Calculated properties

In experiments on BaCu2O2 (I41/amd), the volume is 16.48 Å³/atom (diffraction). Calculations on BaCu2O2 (I4_1/amd) with PBEsol+U yield a cell volume per atom of 16 Å³/atom.
With LDA, we obtain for CrIr3 (Pm-3m) (-0.75% biaxial strain in the (110) plane) a cell volume per atom of 13 Å³/atom.
With MACE-MPA-0 (machine-learned potential), we obtain for CoCu (P63/mmc) a cell volume per atom of 11 Å³/atom.
With optB88-vdW, we obtain for AgCuAl3 (I4mm) a cell volume per atom of 16 Å³/atom.
With r2SCAN+D3(BJ), we obtain for NaAcTe2 (R-3m) a cell volume per atom of 36 Å³/atom.
With PBEsol, we obtain for Mg4SSe3 (Cm) a cell volume per atom of 25 Å³/atom.
With MS-PBEl, we obtain for FeSi (Pm-3m) a cell volume per atom of 10 Å³/atom.
With r2SCAN, we obtain for CaMg2Pt3 (P4/mmm) a cell volume per atom of 17 Å³/atom.
Calculations on H2AlI5 (P1) with r2SCAN+D3(BJ) yield a cell volume per atom of 35 Å³/atom.
With LDA, we obtain for LuNi (Pm-3m) a cell volume per atom of 17 Å³/atom.
With PET-OMat-S (machine-learned potential), we obtain for MnFePt2Ni4 (C222) a cell volume per atom of 12 Å³/atom.
With SCAN, we obtain for AlB2P2As (I-4m2) a cell volume per atom of 15 Å³/atom.
With LDA, we obtain for MgMoSe4 (P2/c) a cell volume per atom of 22 Å³/atom.
Calculations on In6P3As2Sb (P-4m2) with r2SCAN yield a cell volume per atom of 28 Å³/atom.
With r2SCAN, we obtain for Pt2AgZn (Pmmm) a cell volume per atom of 15 Å³/atom.
With SCAN, we obtain for HfNbAl4 (F-43m) a cell volume per atom of 16 Å³/atom.
Calculations on In3GaSe2S2 (R3m) with r2SCAN+rVV10 yield a cell volume per atom of 27 Å³/atom.
With PBEsol, we obtain for ScHfNO2 (I2_12_12_1) a cell volume per atom of 12 Å³/atom.
Calculations on YLuTaAsO8 (I-4m2) with r2SCAN yield a cell volume per atom of 14 Å³/atom.
With PBEsol, we obtain for Nb3Ir5 (Amm2) a cell volume per atom of 15 Å³/atom.
With PBEsol, we obtain for Hf4VMo3Ga4 (I-42m) a cell volume per atom of 17 Å³/atom.
Calculations on PdGeTe (F-43m) with SevenNet-l3i5 (machine-learned potential) yield a cell volume per atom of 23 Å³/atom.
With HSE06, we obtain for Hf2GeN4 (I-42d) (-1.2% uniaxial strain along [001]) a cell volume per atom of 13 Å³/atom.
With optB86b-vdW, we obtain for YScNb2Ge2 (P4mm) a cell volume per atom of 20 Å³/atom.
With r2SCAN+rVV10, we obtain for B3N2As (I-4m2) (at 2.5 GPa) a cell volume per atom of 8 Å³/atom.
Calculations on BiSeCl (Cmc21) with LDA yield a cell volume per atom of 28 Å³/atom.
In the lab, unstrained CoSn2 (I4/mcm) shows a volume of 18.42 Å³/atom (diffraction). Calculations on CoSn2 (I4/mcm) (-1.2% uniaxial strain along [100]) with TM yield a cell volume per atom of 17 Å³/atom.
Calculations on NaCd2AlSe3S (Cm) with PBEsol yield a cell volume per atom of 26 Å³/atom.
With HSE06, we obtain for InAl3Sb4 (Cm) a cell volume per atom of 31 Å³/atom.
With PET-OMAD-S+D3(BJ) (machine-learned potential), we obtain for Ba4SbICl4 (Cm) (+1.5% uniaxial strain along [010]) a cell volume per atom of 36 Å³/atom.
With mBEEF, we obtain for BeZnS2 (I-42d) a cell volume per atom of 17 Å³/atom.
Calculations on B4P3Sb (Amm2) (-0.75% uniaxial strain along [001]) with r2SCAN yield a cell volume per atom of 13 Å³/atom.